HSE06 run on In3GaSb4 [I-42m] finished: computed least direct gap = 0.43 eV
r²SCAN+rVV10 run on GeSeS [I2_12_12_1] finished: computed least direct gap = 2.22 eV
HSE06 run on barium metatitanate [Amm2] finished: computed least direct gap = 4.19 eV, computed band gap with spin-orbit coupling = 3.74 eV; vs experiment: BaTiO3 (P4mm): smallest direct gap 3.05 eV (298 K, optical absorption), band gap 3.2 eV
HSE06 run on Sc2GeTe4 [R-3m] finished: computed least direct gap = 1.53 eV, computed band gap with spin-orbit coupling = 1.13 eV
HSE06 run on ZnHfO3 [R-3c] finished: computed least direct gap = 5.24 eV, computed band gap with spin-orbit coupling = 5.20 eV, density = 8.17 g/cm³, energy above competing phases = 80 meV/atom
HSE06 run on Li3HoP2 [P-3m1] (remark: 4f levels left out) finished: computed least direct gap = 1.82 eV, computed band gap with spin-orbit coupling = 0.75 eV
HSE06 run on Cu2InBSe4 [I-4] finished: computed least direct gap = 1.72 eV, computed band gap with spin-orbit coupling = 1.62 eV
HSE06 run on Li2MgGeO4 [Pmn21] finished: computed least direct gap = 5.81 eV, computed band gap with spin-orbit coupling = 5.81 eV; vs experiment: band gap 5.47 eV (orthorhombic Pmn2_1, powder, 300 K, diffuse reflectance spectroscopy)
HSE06 run on SrGe2P2 [P42mc] finished: computed least direct gap = 1.17 eV, computed band gap with spin-orbit coupling = 1.08 eV
HSE06 run on La2ZrO5 [Pnma] finished: computed least direct gap = 5.20 eV
HSE06 run on (NH4)2NaInF6 [Fm-3m] finished: computed least direct gap = 7.73 eV
HSE06+D3 run on Tl2SnCl4F2 [I4/mmm] finished: computed least direct gap = 4.86 eV, computed band gap with spin-orbit coupling = 4.65 eV, density = 4.86 g/cm³, energy above competing phases = 31 meV/atom
HSE06 run on barium nickel tetrafluoride [Cmc2_1] finished: computed least direct gap = 6.23 eV, density = 5.06 g/cm³, energy above competing phases = -1 meV/atom
r²SCAN run on AsTeS2 [P1] finished: computed least direct gap = 2.06 eV
HSE06 run on Sr4HfO6 [R-3c] finished: computed least direct gap = 5.37 eV, computed band gap with spin-orbit coupling = 5.31 eV
HSE06 run on In4SbP3 [Amm2] finished: computed least direct gap = 0.30 eV, computed band gap with spin-orbit coupling = 0.21 eV
HSE06 run on K2MoO4 [C2/m] finished: computed least direct gap = 6.02 eV
HSE06 run on DyMoO4Br [P-1] (remark: 4f levels left out) finished: computed least direct gap = 3.49 eV
r²SCAN+rVV10 run on YSb3Se6 [P2_1/m] finished: computed least direct gap = 0.74 eV
HSE06 run on Mg2CdS3 [Fdd2] finished: computed least direct gap = 3.59 eV, computed band gap with spin-orbit coupling = 3.57 eV
HSE06 run on Mg3HgS4 [P-43m] finished: computed least direct gap = 2.99 eV, density = 3.56 g/cm³, energy above competing phases = 17 meV/atom
HSE06 run on delafossite LuAgO2 finished: computed least direct gap = 4.37 eV, computed band gap with spin-orbit coupling = 3.48 eV, density = 8.26 g/cm³, energy above competing phases = -14 meV/atom
HSE06 run on Dy3WO6(BO3) [P6_3] (remark: 4f levels left out) finished: computed least direct gap = 4.94 eV
r²SCAN+U+rVV10 run on Cu2VO3(AsO4) [Cc] finished: computed least direct gap = 2.23 eV
HSE06 run on AgCuZnSiTe4 [I-4] finished: computed least direct gap = 1.01 eV, density = 5.65 g/cm³, energy above competing phases = 12 meV/atom
HSE06 run on SbTe2 [C2/m] finished: computed least direct gap = 0.46 eV, computed band gap with spin-orbit coupling = 0.38 eV
HSE06 run on Ba2YInSe5 [Cmc2_1] finished: computed least direct gap = 2.04 eV, computed band gap with spin-orbit coupling = 1.92 eV; vs experiment: band gap 2.31 eV (powder, diffuse reflectance)
HSE06 run on Sr3Ga2O6 [R-3m] finished: computed least direct gap = 4.46 eV
HSE06 run on SrV2O6 [C2/m] finished: computed least direct gap = 4.62 eV, computed band gap with spin-orbit coupling = 4.56 eV
HSE06 run on tetragonal rutile tin(IV) oxide finished: computed least direct gap = 2.93 eV, density = 6.94 g/cm³; vs experiment: band gap 3.5 eV (n-type electrode), density 6.99 g/cm³ (cassiterite, pure material)
HSE06 run on Ba2ZnTeO6 [R-3m] finished: computed least direct gap = 3.89 eV, computed band gap with spin-orbit coupling = 3.85 eV; vs experiment: band gap 3.52 eV (12-layer polytype, powder, UV-visible absorption)
HSE06 run on In2MoO6 [P4_2/mnm] finished: computed least direct gap = 2.40 eV, density = 6.37 g/cm³